Simulation summary

| Formula | Symmetry | Theory | Average volume per atom [Å³ per atom] | experiment |
|---|---|---|---|---|
| ReWS3Se | Cm, no. 8 | rVV10 | 19.2 | - |
| Sn3In2AlIr4 | P2/m, no. 10 | r2SCAN+rVV10 | 18.5 | - |
| SnPdNiHf | F-43m, no. 216 | HISS | 16.3 | - |
| AuK5O2Te | P4/mmm, no. 123 | PBEsol+D3(BJ) | 27.7 | - |
| Cu2PrP2 | P4/nmm, no. 129 | PET-OMat-S (machine-learned potential) | 16.5 | - |
| MgCd8 | I4/mmm | HSE06 hybrid DFT | 22.1 | - |
| K3MgZn2As3O12 | C2 | GGA-PBEsol | 17.3 | - |
| NaCl-type AlP | - | LAK | 16.0 | - |
| Pb3Yb | Pm-3m, no. 221 | r2SCAN meta-GGA | 28.8 | volume = 28.82 Å³/atom (diffraction) |
| MgGa2 | I4/mmm | r2SCAN+SOC | 18.4 | MgGa2 (P63/mmc): volume = 19.01 Å³/atom (diffraction) |
| Cu3Ir | P4/nmm, no. 129 | GGA-PBEsol | 12.2 | - |
| ordered SnSTe0.25Se0.75 | Pm, no. 6 | r2SCAN+D3(BJ) | 25.6 | - |
| SnInSc4C2 | P-6m2, no. 187 | SevenNet-0 (machine-learned potential) | 18.7 | - |
| Zn3PtY3Si2 | P-62m, no. 189 | PET-OMAD-S (machine-learned potential) | 18.6 | - |
| Ga2Te5 | I4/m, no. 87 | HSE06 hybrid DFT | 32.4 | - |
| BiSbSi3S9 | P6_3, no. 173 | r2SCAN meta-GGA | 26.7 | - |
| RbAgO2 | C2/c | HSE06 hybrid DFT | 22.3 | - |
| Ti5HfTe18 | P1, no. 1 | rVV10 | 28.7 | - |
| AuRh2Y2 | P4/mbm, no. 127 | MACE-MPA-0 (machine-learned potential) | 20.6 | - |
| TiHfCN | P4/mmm | PET-OMat-S (machine-learned potential) | 11.1 | - |
| TiSnZr2Te8 | C2/m, no. 12 | rev-vdW-DF2 | 31.1 | - |
| Nb2CdO6 | C2/m, no. 12 | GGA-PBEsol | 13.3 | - |
| IrRh2CoAl4 | R-3m | SevenNet-0 (machine-learned potential) | 13.2 | - |
| Ag2Zn2Cd6Sr | Amm2, no. 38 | optB86b-vdW | 21.7 | - |
| Hf2N | P-3m1, no. 164 | GGA-PBEsol | 15.2 | - |
| GaPt2Mg4Ge | P-6m2, no. 187 | r2SCAN meta-GGA | 17.6 | - |
| Pt4Mg8YCaSr2 | Cm, no. 8 | r2SCAN meta-GGA | 23.4 | - |
| SnCo5Fe3Ta3 | Cm, no. 8 | GGA-PBEsol | 12.5 | - |
| Si2S3O | C2, no. 5 | revTPSS | 20.7 | - |
| VAu3 | P4/nmm | r2SCAN meta-GGA | 16.6 | - |
| Sn2Ag3CuS4Se2 | P1, no. 1 | PET-OMAD-S (machine-learned potential) | 23.5 | - |
| Ni3CoTaZr | R3m, no. 160 | GGA-PBEsol | 12.9 | - |